Simulation summary

At the SevenNet-l3i5 (machine-learned potential) level, elemental silver (I4/mmm, no. 139) shows a cell volume per atom of 18.2 A^3/atom. Experiment gives Ag (Fm-3m) a volume of 16.87 Å³/atom (diffraction). According to DFT (LDA), N2OSiTi (P21, no. 4) (+4.5% (001) biaxial strain) has a cell volume per atom of 14.4 A^3/atom. According to PET-OMat-S (machine-learned potential), AsCd2Cl (P3m1, no. 156) (under an applied pressure of 3 GPa) has a cell volume per atom of 26.2 A^3/atom. According to PBE+D3(BJ), rhombohedral tungsten disulphide (-2.4% (0001) biaxial strain) has a cell volume per atom of 16.7 A^3/atom. When unstrained WS2 (R3m) is measured, the volume is 17.74 Å³/atom (diffraction). According to DFT (r2SCAN), HoBi (Fm-3m) (remark: not the ground state) has a cell volume per atom of 31.7 A^3/atom. Experimentally, HoBi (Fm-3m) has a volume of 30.20 Å³/atom (diffraction). According to DFT (PBEsol), PdFe (Pm-3m) (remark: not the ground state) has a cell volume per atom of 13.6 A^3/atom. According to DFT (PBE), La2Sc2SiSn (I4mm, no. 107) (+1% (001) biaxial strain) has a cell volume per atom of 28.1 A^3/atom. At the MACE-MPA-0 (machine-learned potential) level, KNaH2Te2 (Pm) shows a cell volume per atom of 28.7 A^3/atom. According to PET-OMat-S (machine-learned potential), ilmenite-type MnO3Sn (R-3, no. 148) (under an applied pressure of 5 GPa) has a cell volume per atom of 12.2 A^3/atom. Measurements on MnO3Sn (R-3) at ambient pressure find a volume of 12.02 Å³/atom (diffraction). At the GFN1-xTB (tight binding) level, SiGe (P3m1) shows a cell volume per atom of 23.0 A^3/atom. At the SevenNet-l3i5+D3(BJ) (machine-learned potential) level, Cl3Cs2I3Sn (R3m, no. 160) shows a cell volume per atom of 38.4 A^3/atom. According to DFT (PBEsol), Al5Mo3Ru3 (Cm, no. 8) (+2.4% (001) biaxial strain) has a cell volume per atom of 14.8 A^3/atom.